Calculated properties

Crystal; Space group; System; experiment; Functional; Remark; Result
CuPt-ordered Ga2PAs(11-20) surface; R3m, no. 160; 8.0 Å film; -; SCAN; -; electron affinity (EA) 4.00 eV
CsCu2Br3; Cmcm; neutral Cs vacancy, 24-atom cell; undoped CsCu2Br3 (Cmcm): optical gap = 3.89 eV (powder, photoluminescence excitation peak at room temperature); HSE; -; "theoretical maximum bandgap in the neighbourhood of the Fermi energy 3.067 eV; theoretical energy of the lowest unoccupied state relative to the highest occupied state 0.198 eV; net spin magnetic moment per cell 1 μB; maximum atom-resolved spin moment 0.117 μB"
HfWN; P31m; neutral Hf-on-W antisite, 27-atom cell; -; rSCAN; -; mean density of states in a window of roughly ±0.4 eV centred on E_F 0.284 states/eV per atom
VMoS3Se; P3m1, no. 156; substitutional Sc on the vanadium site, 1 in 4; -; PBE+D3(BJ); -; substitution energy E_sub -0.25 eV
HfZrO4; Pc; (010) surface, 15.1 Å film; -; GGA-PBEsol; -; γ_surf 1.90 J/m2
AlInCTe(11-20) surface; R3m, no. 160; 3.9 Å film; -; GGA-PBEsol; -; γ_surf 0.64 J/m2
palladosilicide (palladium silicide); -; (10-10) face, 5.6 Å film; bulk Pd2Si (P-62m): band gap = 0 eV (a metal, no gap); GGA-PBE; -; theoretical band gap 0.00 eV
AlGaSb2(11-20) surface; P3m1, no. 156; 11.0 Å film; -; PBE0@PBE; -; IP 5.46 eV
SnGeTe2; Cm, no. 8; -; -; HSE06@PBE; doubtful: the step to a band edge, which was taken from another method's bands, may not hold here; theoretical minimum direct band gap 0.430 eV
HfSiO4 (hafnium silicate); P2_1/c, no. 14; (001) face, 7.5 Å film; -; GGA-PBE; -; "average nearest-neighbor distance ⟨d_NN⟩ 1.808 angstrom; film thickness t from the outermost nuclear positions 6.319 angstrom; shortest interatomic distance d_min 1.686 angstrom"
MoCrAl; I4mm; neutral Cr vacancy, 27-atom cell, from the pure elements; -; r²SCAN; doubtful: it includes the strain energy of another functional's geometry; E_form 1.47 eV
Al2GaIn2P5; R3m, no. 160; -; -; r²SCAN; -; "lattice parameter a 3.988 angstrom; unit-cell edge length c 48.97 angstrom; density ρ 3.753 g cm⁻³; average nearest-neighbor distance ⟨d_NN⟩ 2.398 angstrom; shortest interatomic distance d_min 2.351 angstrom"